We ran DFT (PBEsol) on rock-salt VC (Fm-3m) (at 5 GPa) (remark: without LO-TO splitting) and found that its highest Γ-point phonon frequency is 590 cm⁻¹. When Cu3Au-type Pt3Sn is calculated with MS2, the DOS near EF (about ±0.2 eV) is 0.301 states/eV per atom and the average Fermi velocity is 3.219 10⁵ m/s. We ran MACE-MPA-0 (machine-learned potential) on Sn3PO4F3 (R3, no. 146) (+0.8% uniaxial strain parallel to [1-100]) and found that its atomic volume is 19 Å³/atom. As measured, unstrained Sn3PO4F3 (R3) has a volume of 17.34 Å³/atom (diffraction). We ran PBE+D3(BJ) on MgCdS2 (R-3m) (at 4 GPa) and found that its atomic volume is 18 Å³/atom. We ran DFT (PBEsol) on PbSnO3 (I4/m, no. 87) and found that its E − E(Pm-3m) is 26.87 meV/atom. When NbMoS2Se2 (P3m1, no. 156) is calculated with rev-vdW-DF2, the ΔEf is -0.9 eV per atom. When Sn6Te5Se (Amm2) is calculated with rev-vdW-DF2 (remark: doubtful: the gap is so narrow that the bands may be crossed or inverted), the computed minimum vertical band gap is 0.370 eV. We ran DFT (PBE) on In4Sn (C2/m, no. 12) and found that its lattice constant a is 5.622 Å, its unit cell dimension b is 3.540 Å, its c-axis lattice parameter is 13.68 Å, its crystal density is 7.052 g cm⁻³, its mean nearest-neighbour distance is 3.303 Å and its ∠(a, c) of the conventional cell is 90.95 °. We ran PBE+D3(BJ) on orthorhombic SiS2 and found that its atomic volume is 24 Å³/atom. In experiments on SiS2 (Ibam), the volume is 24.96 Å³/atom (diffraction). We ran r²SCAN+rVV10 on a two-dimensional structure of BN and found that its E_vac − E_VBM is 6.0 eV. We ran DFT (LDA) on GaY2N3 (P3m1) (remark: doubtful: it includes the strain energy of another functional's geometry) and found that its ΔEf is -1.3 eV per atom. When Na2InSn (F-43m, no. 216) is calculated with SevenNet-l3i5 (machine-learned potential), the atomic volume is 27 Å³/atom. When BaPbTi2O6 (Pmm2, no. 25) is calculated with DFT (PBE), the ΔEf is -2.7 eV per atom. When ZrHf2N4 (R3m, no. 160) is calculated with DFT (PBEsol), the compression modulus is 224 GPa. We ran DFT (PBEsol) on ordered NbZr0.5Ti0.5O4 (Pmm2, no. 25) and found that its atomic volume is 10 Å³/atom. When CsKTeCl6 (F-43m, no. 216) (ε_biax = +1.5% in the (111) plane) is calculated with PET-MAD-S 1.6 (machine-learned potential), the atomic volume is 32 Å³/atom.